Calculated properties

formula & symmetry & measured & functional & result \\
\hline
Cu2Cr2B2O11 & C2/m & - & PBE & formation energy -1.58 eV per atom \\
cubic Rb₂HgNiF₆ & Fm3̄m, cubic & - & r²SCAN & density 5.73 g/cm³; energy above competing phases -6 meV/atom; cohesive energy 3.59 eV/atom \\
rhombohedral BiCuP₂Se₆ & R3̄, rhombohedral & BiCuP2Se6 (P-31c): band gap 1.2 eV (powder, 295 K, diffuse reflectance) & r2SCAN+rVV10 & calculated band gap 1.45 eV \\
monoclinic Gd₂MgIrO₆ & P2₁/c, monoclinic & - & r²SCAN & calculated least direct gap 0.12 eV \\